Calculated properties

LDA run on SnCuO2 [P4mm], sheet, 3 layers (remark: doubtful) finished: density of states within about 0.2 eV of the Fermi level = 0.471 states/eV per atom
vdW-DF2 run on Zr3Ge3N8 [C2], Ga substituting for Ge (site 2 of 2), 1 in 6 (remark: doubtful: it includes the strain energy of another functional's geometry) finished: substitution energy = -0.19 eV
r2SCAN run on cubic GaTa₄Se₈ [F4̄3m, cubic], neutral missing selenium atom (V_{Se}) (3-fold site), 26-atom cell, chemical potentials of the pure elements (remark: doubtful: it includes the strain energy of another functional's geometry) finished: defect formation energy = 3.13 eV
PBE run on rhombohedral CoAl [R3̄m, rhombohedral], (112̄0) surface plane, thickness t = 5.4 Å finished: mean distance to the nearest neighbour = 2.412 Å, distance between the film's outermost nuclei = 4.235 Å, shortest distance between two atoms = 2.350 Å
LDA run on monoclinic Hf₂O₂STe [P2₁, monoclinic] finished: mean distance from Hf to its 3 nearest neighbours = 2.088 Å
PBE run on orthorhombic CoNiAs₂ [Pnnm, orthorhombic] (remark: doubtful) finished: energy of formation = -0.27 eV/atom
PBEsol run on monoclinic TaNSe [P2₁/c, monoclinic], (001) surface plane, thickness t = 11.2 Å finished: computed smallest direct gap = 0.336 eV
HSE06@PBE run on rhombohedral Ga₂TeSe [R3m, rhombohedral] finished: computed smallest direct gap = 0.712 eV; vs lab value: GaTe0.5Se0.5 (alloy, monoclinic, C2/m): band gap 1.8 eV (nanostructure, photoluminescence)
PBEsol run on rhombohedral VGe₂Sb [R3m, rhombohedral], (112̄0) surface plane, thickness t = 5.4 Å finished: computed band gap = 0.00 eV
PBEsol run on hexagonal ScOs₂ [P6₃/mmc, hexagonal], (101̄0) surface plane, thickness t = 8.9 Å finished: surface energy = 2.73 J/m2
rev-vdW-DF2 run on trigonal HgTl₂C₂ [P3̄m1, trigonal], mercury-site gold (Au_{Hg}), 25% Au doping finished: density of states within about 0.4 eV of the Fermi level = 0.529 states/eV per atom
SevenNet-l3i5 (machine-learned potential) run on rhombohedral InGaPSb [R3m, rhombohedral], (112̄0) surface plane, thickness t = 6.3 Å finished: surface energy = 0.30 J/m2
r2SCAN run on PtNiSiGe [P21], (100) surface, 10.8 Å film finished: surface energy = 1.74 J/m2
PBE run on orthorhombic SrAg₂ [Imma, orthorhombic], (110) surface plane, thickness t = 4.1 Å finished: density of states within about 0.2 eV of the Fermi level = 0.344 states/eV per atom
optB88-vdW run on tetragonal CaPd₂Ge₂ [I4/mmm, tetragonal], germanium-site lead (Pb_{Ge}), 1 of 10 replaced finished: density of states within about 0.4 eV of the Fermi level = 0.464 states/eV per atom
PBEsol run on CdZn5S6 [P3m1], neutral S vacancy (site 5 of 6), 36-atom cell finished: computed widest gap near the Fermi level = 1.577 eV, computed gap between filled and empty levels = 1.577 eV